Calculated properties

Q: What does HSEsol give for In substituting for Mn in K6MnO4 (P63mc) (1 in 4) (remark: doubtful: the moment doesn't fit the electron count, so bands are partly filled on this k-mesh)?
A: The calculated largest energy gap near the Fermi level is 0.690 eV, the calculated E_LUMO − E_HOMO is 0.000 eV, the total spin magnetic moment of the cell is 14.5 μ_B and the largest local spin magnetic moment μ_spin is 3.894 μ_B.

In the lab, bulk CuAlS2 (I-42d) shows a band gap of 3.35 eV.
Task: estimate the DFT-HSE06 result for the (110) surface of chalcopyrite CuAlS2 (I-42d) (9.4 Å film).
Answer: calculated Eg 2.60 eV

Q: What does DFT-PBEsol give for Cu1 Nd2 O4 (I4/mmm, No. 139)?
A: The formation energy is -2.66 eV atom⁻¹.

Q: What does PBE0@PBE give for the (11-20) facet of Al2 C1 S1 (R3m, No. 160) (6.9 Å film)?
A: The valence band maximum below the vacuum level is 5.80 eV.

Task: estimate the RPBE result for the (010) facet of Ag1 P1 S3 (C2/m, No. 12) (10.1 Å film).
Answer: valence band maximum below the vacuum level 5.06 eV

Q: What does DFT-PBEsol give for neutral V_Al (4-fold site) in a sheet of Al2 Cu1 S4 (28-atom cell) (remark: doubtful)?
A: The electronic density of states near the Fermi level (within about 0.4 eV) is 0.557 states/eV per atom.

Q: What does DFT (LDA) give for the (010) facet of B2 Nb1 W1 (Amm2, No. 38) (4.8 Å film)?
A: The WF is 4.57 eV.

Task: estimate the PBE+D3(BJ) result for Hf1 Se2 Te2 Ti1 (P2/m, No. 10).
Answer: electronic density of states near the Fermi level (within about 0.4 eV) 0.333 states/eV per atom

Q: What does DFT-r2SCAN give for a two-dimensional (2D) nanosheet of Br1 O1 Ti1 (Pmmn, No. 59) (1 layer)?
A: The electronic density of states near the Fermi level (within about 0.2 eV) is 0.527 states/eV per atom.

Q: What does MACE-MPA-0 (machine-learned potential) give for the (11-20) facet of Pt1 Se1 Te1 (P3m1, No. 156) (5.9 Å film)?
A: The E_surf is 0.66 J/m2.

Task: estimate the HSE06@PBE result for the (110) facet of zinc-blende SiGe (5.9 Å film, hydrogen-capped).
Answer: valence band maximum below the vacuum level 5.07 eV

Experimentally, bulk GaAs (F-43m) has a band gap of 1.4 eV (300 K).
Task: estimate the DFT-HSE06 result for the (110) facet of zinc-blende GaAs (F-43m, No. 216) (10.0 Å film).
Answer: calculated Eg 1.37 eV

Q: What does PBE+D3 give for the (010) facet of Al3 As3 Ga2 P2 (Cm, No. 8) (5.9 Å film)?
A: The valence band maximum below the vacuum level is 5.36 eV.

Task: estimate the DFT-PBEsol result for the (11-20) facet of Cd2 S4 Se1 Zn3 (R3m, No. 160) (5.9 Å film).
Answer: calculated minimum direct band gap 1.940 eV

Q: What does DFT-PBE give for the (111) facet of L12 TaCo3 (4.1 Å film)?
A: The electronic density of states near the Fermi level (within about 0.2 eV) is 1.860 states/eV per atom.

Task: estimate the DFT-r2SCAN result for the (10-10) surface of Au2CuSn3 (P-3m1) (11.1 Å film) (remark: doubtful: it includes the strain energy of another functional's geometry).
Answer: E_surf 0.72 J/m2

Task: estimate the DFT-PBE result for Ta_Ti in rock-salt TiC (1 in 16).
Answer: substitution energy -0.05 eV

Task: estimate the MACE-MPA-0 (machine-learned potential) result for Ge1 O8 Si2 Sn1 (Pmmm, No. 47).
Answer: bulk elastic modulus 221 GPa

Q: What does r2SCAN+rVV10 give for a two-dimensional (2D) nanosheet of In4 S1 Se3 (Pm, No. 6) (2 layers) (remark: doubtful)?
A: The valence band maximum below the vacuum level is 5.96 eV.

Q: What does PBE+rVV10L give for a two-dimensional (2D) nanosheet of Hf1 Ta1 Te4 (P2/m, No. 10) (1 layer)?
A: The WF is 4.44 eV.

Task: estimate the DFT (LDA) result for O1 Se1 W1 (P-6m2, No. 187) (remark: doubtful).
Answer: G_VRH 30.67 GPa, Young's modulus (Voigt–Reuss–Hill average) 82.58 GPa, C11 275.7 GPa, C12 184.8 GPa, C13 27.00 GPa and C33 63.09 GPa

Task: estimate the AM05 result for W substituting for Nb (6-fold site) in Nb3B2 (P4/mbm) (1 in 18).
Answer: electronic density of states near the Fermi level (within about 0.4 eV) 0.305 states/eV per atom

Task: estimate the DFT-PBEsol result for the (001) surface of Au2AgSn (Cmcm) (9.8 Å film) (remark: doubtful).
Answer: electronic density of states near the Fermi level (within about 0.2 eV) 0.348 states/eV per atom

Task: estimate the WC result for the (010) facet of Ge2 Si2 V1 W1 (Cmmm, No. 65) (12.0 Å film).
Answer: electronic density of states near the Fermi level (within about 0.2 eV) 0.530 states/eV per atom

Task: estimate the rSCAN result for C1 Hf4 N5 Nb2 (P-3m1, No. 164).
Answer: electronic density of states near the Fermi level (within about 0.4 eV) 0.223 states/eV per atom

Q: What does MACE-MPA-0 (machine-learned potential) give for the (11-20) surface of CdZnO2 (P3m1) (3.4 Å film)?
A: The E_surf is 0.54 J/m2.

Task: estimate the vdW-DF result for Au_Zn in Cd1 Mg2 O4 Zn1 (P4mm, No. 99) (1 in 4) (remark: doubtful).
Answer: total spin magnetic moment of the cell 0.234 μ_B and largest local spin magnetic moment μ_spin 0.093 μ_B

Task: estimate the r2SCAN+D3(BJ) result for Mo2 S1 Se4 Te3 W2 (Pm, No. 6).
Answer: theoretical density 8.106 g cm⁻³, average nearest-neighbor distance 2.543 angstrom, lattice parameter along the a axis 5.814 angstrom, lattice constant b 3.368 angstrom, lattice constant c 13.50 angstrom and cell angle beta (conventional cell) 90.20 deg

Q: What does DFT-PBEsol give for Cu_Zn (site 2 of 3) in Mg1 O2 Zn1 (Cm, No. 8) (1 in 9)?
A: The substitution energy is 2.66 eV.

Q: What does DFT-PBEsol give for the (11-20) facet of As1 Ga2 N1 (R3m, No. 160) (5.4 Å film)?
A: The E_vac − E_CBM is 4.60 eV.

Task: estimate the DFT-PBEsol result for Al6 Ga4 In1 N12 Sc1 (P1, No. 1) (remark: doubtful: it relaxed to a cell whose proportions differ from the given one's by over 8%).
Answer: formation energy -1.08 eV atom⁻¹

Task: estimate the DFT-PBE result for a (11-20) film of Ag (about 7 Å thick).
Answer: WF 4.28 eV